PBE gives a neutral gallium-on-tellurium antisite in a sheet of InGaSeTe (36-atom cell) (remark: doubtful) a WF of 5.2 eV.
HSE06@PBE gives a 2D slab of alpha-germanium selenide (3 layers) an E_vac − E_VBM of 4.8 eV. In experiments on GeSe (orthorhombic layered, Pnma), the ionisation energy is 5.48 eV (XPS).
PBE predicts that a (111) slab of antifluorite diiridium phosphide (6.5 Å film) has a WF of 4.9 eV.
PBEsol predicts that a 2D slab of W3Te2S4 (remark: doubtful: the cell and its end members may not have kept one structure) has a ΔE_mix vs. isostructural 2D WTe2 and 2D WS2 of 6.819 meV/atom.
r2SCAN gives trigonal Ge2SbAlSe5 (space group P3m1) (remark: doubtful: it includes the strain energy of another functional's geometry) an enthalpy of formation of -0.4 eV atom⁻¹.
PBEsol predicts that a (10-10) slab of trigonal VMoN2 (space group P-3m1) (4.8 Å film) has a mean nearest-neighbour distance of 2.010 Å, a height difference between the highest and lowest nuclei in the film of 3.666 Å and a separation of the closest pair of atoms of 1.966 Å.
PBEsol predicts that a 2D slab of Ge3H (with Br for the outermost H) has an EA of 5.2 eV.
PBE predicts that silver replacing nickel in C16 Zr2Ni (12.5% Ag) has a density of electronic states g(E) within roughly 0.4 eV on either side of the Fermi level of 1.204 states/eV per atom.
PBEsol predicts that NbAsP (space group C2/m) has a density of electronic states g(E) within roughly 0.4 eV on either side of the Fermi level of 0.173 states/eV per atom.
MEAM (force field) gives a (001) slab of cubic cobalt (space group Fd-3m) (5.9 Å film) a surface energy of 2.0 J/m². Experimentally, Co (Fm-3m) has a mean surface energy of 2.282 J/m² (high temperature, near melting point).
revPBE predicts that a 2D slab of orthorhombic boron nitride (space group Fmm2) (2 layers) has an EA of 1.4 eV. In experiments on BN (cubic, F-43m), the electron affinity is -0.3 eV.
PBE+D3 predicts that trigonal Ga5AlN6 (space group P31m) has a calculated widest gap in the density of states around EF of 2.340 eV and a calculated energy gap between occupied and unoccupied states of 2.340 eV.
PBEsol gives a (100) slab of arsenopyrite iron arsenic sulfide (10.4 Å film) (remark: doubtful) an E_vac − E_VBM of 4.8 eV.
HSEsol predicts that a (11-20) slab of LuScSbBi (about 9 Å thick, with As for the outermost Bi) has an EA of 3.8 eV.
r2SCAN predicts that a (010) slab of monoclinic Li3AlGa2S3Se3 (space group Cm) (16.5 Å film) has a surface energy of 0.3 J/m².
r2SCAN gives tetragonal RuCuAl2 (space group P4/mmm) a density of electronic states g(E) within roughly 0.4 eV on either side of the Fermi level of 0.283 states/eV per atom.
PBEsol gives wurtzite InSb (space group P63mc) an enthalpy of formation of -0.1 eV atom⁻¹. In the lab, InSb (F-43m) shows a formation enthalpy of -30.5 kJ/mol (298.15 K).
PBE+D3(BJ) gives V substituting for Sn in HfSnS2Se2 (space group P3m1) (1 in 4) a lattice parameter a of 3.687 Å, a cell parameter along the c axis of 11.71 Å, an average distance from the dopant site to its 6 nearest neighbors of 2.474 Å and a relative variation of the volume per atom of -2.217 %.
LDA predicts that hexagonal NbSiC2 (space group P6_3mc) has an enthalpy of formation of 0.1 eV atom⁻¹.
PBE gives tetragonal Hf3TiC2N2 (space group P4mm) a lowest ω_opt(Γ) (< 0 if imaginary) of 107.5 cm-1.
PBEsol gives a neutral Ge vacancy in Ge (space group P-3m1) (36-atom cell, from the pure elements) a formation enthalpy of 2.1 eV. Measurements on Ge (diamond cubic, Fd-3m) find a vacancy formation energy of 2 eV (approximate, charged vacancies, quenching).
PBE gives a (110) slab of tetragonal SiGeC2 (space group P4/mmm) (6.4 Å film) a mean nearest-neighbour distance of 2.057 Å, a height difference between the highest and lowest nuclei in the film of 4.614 Å and a separation of the closest pair of atoms of 1.956 Å.
PBE gives monoclinic AlGa5As6 (space group Cm) (remark: without LO-TO splitting) a highest Γ-point phonon frequency of 341 cm-1.
r2SCAN gives a sheet of InGaS2 (remark: doubtful: it includes the strain energy of another functional's geometry) a ΔE_mix vs. isostructural 2D GaS and 2D InS of 13.27 meV/atom.
PBE predicts that a (010) slab of monoclinic TaW3Ag (space group Cm) (6.8 Å film) has a surface energy of 2.5 J/m².
r2SCAN predicts that rocksalt zinc telluride has a density of electronic states g(E) within roughly 0.4 eV on either side of the Fermi level of 0.367 states/eV per atom.
rev-vdW-DF2 gives a (10-10) slab of anti-NiAs-type niobium nitride (7.8 Å film) (remark: doubtful: it includes the strain energy of another functional's geometry) a surface energy of 2.5 J/m².
PBE predicts that rhombohedral PbCdSeTe (space group R3m) has a lattice parameter a of 4.377 Å and a cell parameter along the c axis of 21.15 Å.
r2SCAN+rVV10 gives a 2D slab of α-tin monoxide (2 layers) an EA of 3.6 eV. Experiment gives SnO (P4/nmm) an electron affinity of 3.8 eV (printed film about 4 nm thick, UPS).
WC predicts that a (110) slab of fcc scandium dihydride (10.0 Å film) (remark: doubtful: it includes the strain energy of another functional's geometry) has a surface energy of 1.4 J/m².
r2SCAN+rVV10 gives a (11-20) slab of NiAs-type lanthanum monoiodide (4.0 Å film) a surface energy of 0.8 J/m².
PBE predicts that a (010) slab of orthorhombic TiMo (space group Cmmm) (16.4 Å film) has a surface energy of 2.2 J/m².